Computed values

GGA-PBEsol predicts that ZnMn3O7 in R-3, no. 148 ((0001)-plane biaxial strain: +2%) (remark: doubtful) has a hole conductivity effective mass (directional harmonic mean) of 4.708 m0.
r²SCAN gives NiPS3 in C2/m, no. 12 ((001)-plane biaxial strain: +1%) a hole conductivity effective mass (directional harmonic mean) of 1.039 m0 and a max. atomic spin moment ms of 1.369 Bohr magnetons. As measured, unstrained NiPS3 (monoclinic layered honeycomb, C2/m) has an ordered moment of 1.05 μB (for Ni, quoted from earlier experiment).
GLLB-SC gives SiO2 in C2221, no. 20 (biaxially strained by -4.5% in the (100) plane, cell otherwise fixed) (remark: doubtful) a hole conductivity effective mass (directional harmonic mean) of 2.112 m0.
LDA (VWN) gives AuInCl4 in C2/m, no. 12 (P = 2 GPa) (remark: doubtful) a hole conductivity effective mass (directional harmonic mean) of 2.434 m0.
DFT-LDA predicts that Pb2TiSnO6 in Pmm2, no. 25 ([100], [001] shear strain component = +3.38%) has a hole conductivity effective mass (directional harmonic mean) of 0.557 m0.
rVV10 predicts that InGa2P3 in I-4m2, no. 119 has a hole conductivity effective mass (directional harmonic mean) of 0.171 m0.
LAK predicts that Sc3AlN4 in P-43m, no. 215 has a hole conductivity effective mass (directional harmonic mean) of 1.986 m0.
r²SCAN predicts that LiCu3Al4O8 in C2, no. 5 ((010)-plane biaxial strain: -1.5%) (remark: doubtful) has a hole conductivity effective mass (directional harmonic mean) of 6.670 m0.